Calculated properties

When ordered LiTa0.5Nb0.5O3 in R-3 is calculated with GGA-PBE (remark: without LO-TO splitting), the highest zone-center phonon is 867 cm-1.
When AuGaPAs in Pmm2 is calculated with PET-OMat-S (machine-learned potential), the bulk modulus is 68 GPa.
When Ag in Fm-3m is calculated with GGA-PBE, the volume is 17.8 Å³/atom. In experiments on Ag (Fm-3m), the volume is 16.87 Å³/atom (diffraction).
We ran GGA-PBE on a sheet of ReMoS4 (-0.8% uniaxial strain in its plane, at right angles to a shortest lattice vector) and found that its density of states within about 0.2 eV of the Fermi level is 0.506 states/eV per atom.
We ran optB88-vdW on BeZnS2 in P3m1 and found that its electron effective mass is 0.61 m_e.
We ran PET-MAD-S 1.6 (machine-learned potential) on Mg14SnSb in Amm2 (-2.4% biaxial strain in the (001) plane) (remark: doubtful: it relaxed to a cell whose proportions differ from the given one's by over 8%) and found that its volume is 22.3 Å³/atom.
When Ge2SiN4 in Imma is calculated with PET-OMat-S (machine-learned potential), the formation energy is -0.34 eV/atom.
We ran GGA-PBE on LaCo10Ga3 in Fmm2 and found that its volume is 13.3 Å³/atom.
We ran RPBE on a sheet of Hf3Zr2S10 (+1.5% uniaxial strain along a shortest lattice vector) and found that its electron affinity is 5.09 eV.
When IrCu5 in C2/m is calculated with SevenNet-0 (machine-learned potential), the formation energy is 0.06 eV/atom.
When ordered SnPtS3.5Se0.5 in Cm (-3% uniaxial strain along [100]) is calculated with r2SCAN+D3(BJ), the electron effective mass is 0.49 m_e.
When ordered W0.5Mo0.5S0.25Se1.75 in Cm (-1.5% biaxial strain in the (100) plane) is calculated with r2SCAN+rVV10, the calculated band gap is 0.91 eV.